Task: estimate the r2SCAN+rVV10 result for orthorhombic MgNi2Rb2Se4 (#69).
Answer: calculated bandgap 0.7 eV

Q: What does r2SCAN+U give for monoclinic MnO4W (#5)?
A: The density ρ is 6.15 g/cc and the energy relative to competing phases is 49 meV per atom.
Experiment gives MnO4W (huebnerite, P2/c) a density of 7 g/cm³.

Q: What does r2SCAN give for monoclinic FMn2N (#8)?
A: The calculated bandgap is 0.0 eV.

Task: estimate the r2SCAN result for monoclinic C4Gd (#14).
Answer: density ρ 5.83 g/cc and density of states at the Fermi level 0.29 per eV per atom

Task: estimate the r2SCAN+rVV10 result for trigonal BiTe2Th (#164).
Answer: heat of formation -1.0 eV/atom

Q: What does r2SCAN+rVV10 give for cubic BiMg7 (#225)?
A: The density ρ is 3.38 g/cc, the cohesive energy (E_coh) is 1.95 eV/atom and the density of states at the Fermi level is 0.365 per eV per atom.

Q: What does PBE give for tetragonal Ca4O10Ti3 (#139)?
A: The net spin moment is 0.0 μB per atom.

Q: What does r2SCAN+U give for Ni3Co4O9 (Imm2)?
A: The calculated bandgap is 1.2 eV.

Q: What does r2SCAN give for Mg3BN3 (P63/m)?
A: The calculated bandgap is 2.1 eV.

Task: estimate the PBE result for tetragonal KO8Rh4 (#87).
Answer: volume 12 Å³/atom

Q: What does r2SCAN give for cubic Mn2RhRu (#225)?
A: The volume is 14 Å³/atom.

Q: What does r2SCAN+rVV10 give for orthorhombic C4N6 (#64)?
A: The volume is 13 Å³/atom.
In experiments on C4N6 (Cmce), the volume is 14.21 Å³/atom (150 K, diffraction).

Task: estimate the r2SCAN result for cubic Ba2K2Pt3 (#199).
Answer: volume 31 Å³/atom

Task: estimate the r2SCAN result for SrIrAs (P213).
Answer: heat of formation -0.9 eV/atom

Q: What does PET-OMat give for U8C7As4 (P2/m) (temperature: 1200)?
A: The linear thermal expansivity α averaged over 300–1200 K in MD with a foundation potential is 9.9 10⁻⁶/K and the axial CTE anisotropy α_max − α_min (300–1200 K, universal MLIP MD) is 2.2 10⁻⁶/K.

Q: What does evGW0 give for cubic LiPdTlZr (#216)?
A: The calculated bandgap is 0.7 eV.

Task: estimate the r2SCAN result for monoclinic FeGa3O6 (#6).
Answer: heat of formation -1.9 eV/atom

Q: What does r2SCAN give for cubic H6Mn2Y (#216)?
A: The density ρ is 4.63 g/cc, the energy relative to competing phases is -38 meV per atom and the cohesive energy (E_coh) is 3.11 eV/atom.

Q: What does r2SCAN give for tetragonal ClO4Yb3 (#123) (remark: the magnetic order is undecided)?
A: The net spin moment is 0.4 μB per atom.

Task: estimate the r2SCAN result for tetragonal Hf6Ni9Sc4 (#83) (spin polarisation off).
Answer: heat of formation -0.4 eV/atom

Task: estimate the r2SCAN result for cubic OSZr.
Answer: net spin moment 0.0 μB per atom

Task: estimate the r2SCAN result for cubic CuHf2Tc (#225).
Answer: density ρ 12.68 g/cc, energy relative to competing phases 37 meV per atom, cohesive energy (E_coh) 6.11 eV/atom and density of states at the Fermi level 0.63 per eV per atom

Task: estimate the r2SCAN+rVV10 result for triclinic Re2SSe3 (#2).
Answer: volume 20 Å³/atom

Q: What does PBE give for Na2La2Ti3O10 (I4/mmm)?
A: The calculated minimum vertical gap between the valence and conduction bands is 2.32 eV.
In the lab, Na2La2Ti3O10 (I4/mmm) shows a band gap of 3.5 eV (powder).

Task: estimate the r2SCAN+rVV10 result for monoclinic P2S6Zn2 (#12).
Answer: exfoliation energy 16.6 meV/Å²

Task: estimate the DD-r2SCANH result for BPO4 (Pc).
Answer: smallest vertical gap relative to the band gap Eg, both from DD-r2SCANH 0.21 eV

Q: What does r2SCAN give for Sr2CdZrO5 (Ima2)?
A: The volume is 16 Å³/atom.

Q: What does r2SCAN give for tetragonal EuO8P2Si (#81) (remark: the magnetic order is undecided)?
A: The maximum on-site magnetic moment is 6.73 μ_B, the magnetization is 0.47 T and the FM stabilisation energy against the most favourable competing order is 0.0 meV per magnetic atom.

Task: estimate the r2SCAN+rVV10 result for trigonal AlAsO3 (#162).
Answer: density ρ 3.21 g/cc, energy relative to competing phases 22 meV per atom and cohesive energy (E_coh) 5.39 eV/atom

Task: estimate the r2SCAN+U result for triclinic F4LiO3PV (#1) (element: Li).
Answer: mean binding energy of the Li 4.36 eV per atom, mean voltage for removing all the Li 4.36 V, swelling with the Li, against the emptied crystal 2.8 %, energy above rivals with all the Li removed 19 meV per atom and mean voltage of taking out all its Li 4.36 V

Q: What does r2SCAN+rVV10 give for KPdSbO5 (C2/m)?
A: The calculated minimum vertical gap between the valence and conduction bands is 2.12 eV.

Task: estimate the PBE result for Na2CO3 (P-1).
Answer: heat of formation -1.7 eV/atom
Experiment gives Na2CO3 (α) a formation enthalpy of -1130.7 kJ/mol (298 K).